Simulation summary

CoNiCuGa [F-43m, cubic] was studied in GGA-PBEsol, where its calculated band gap equals 0.0 eV.
Mg2PI [P3m1, trigonal] was studied in HSE06 hybrid DFT, where its calculated band gap equals 2.7 eV.
Within PW91, InBP2 [P-4m2, tetragonal] is found to have a calculated band gap of 0.1 eV.
Within HSE06@PBE, W4S7Se [P3m1, trigonal] is found to have a calculated band gap of 1.2 eV.
Within GGA-PBEsol, Ta4Si3Ge [Pmmm, orthorhombic] is found to have a calculated band gap of 0.0 eV.
half-Heusler TiPtGe [F-43m, cubic] was studied in LDA (VWN), where its calculated band gap equals 0.9 eV.
Within GGA-PBE, Ca2PbHf3O9 [P4/mmm, tetragonal] is found to have a calculated band gap of 2.8 eV.
La4LuSc3O12 [P-1, triclinic] (ε_[001] = -1%, uniaxial) was studied in HSE06 hybrid DFT, where its calculated band gap equals 5.8 eV.
Within GGA-PBE, Ba2SrTi3O9 [Pm] (-0.8% biaxial strain in the (001) plane) is found to have a calculated band gap of 2.2 eV.
Within WC, β-zirconium monosilicide [Cmcm, orthorhombic] is found to have a calculated band gap of 0.0 eV. In experiments on ZrSi (phase not stated), the band gap is 0 eV (metallic, no gap).
Within DFT-LDA, Mn2AuGe [P4/mmm, tetragonal] is found to have a calculated band gap of 0.0 eV.
Cs2Pt3S2Se2 [Fmm2, orthorhombic] ((001) plane strained biaxially by -1%) was studied in HSE06@PBE, where its calculated band gap equals 2.4 eV.
AlBNP [P-6m2] was studied in r2SCAN meta-GGA, where its calculated band gap equals 0.8 eV.
Within PBE+D3(BJ), Hf2SSe3 [P3m1, trigonal] is found to have a calculated band gap of 0.3 eV. Experimentally, Hf2SSe3 (alloy, P-3m1) has a band gap of 1.35 eV (300 K, optical absorption edge).
Within GGA-PBEsol, MnFe3N [Pm-3m] is found to have a calculated band gap of 0.0 eV.
Within HSEsol, Ga2AlN3 [P3m1, trigonal] (ordered, space group P3m1, 33% unlike pairs) is found to have a calculated band gap of 3.7 eV. As measured, Ga2AlN3 (alloy, P63mc) has a band gap of 4.09 eV (film, photoluminescence peak).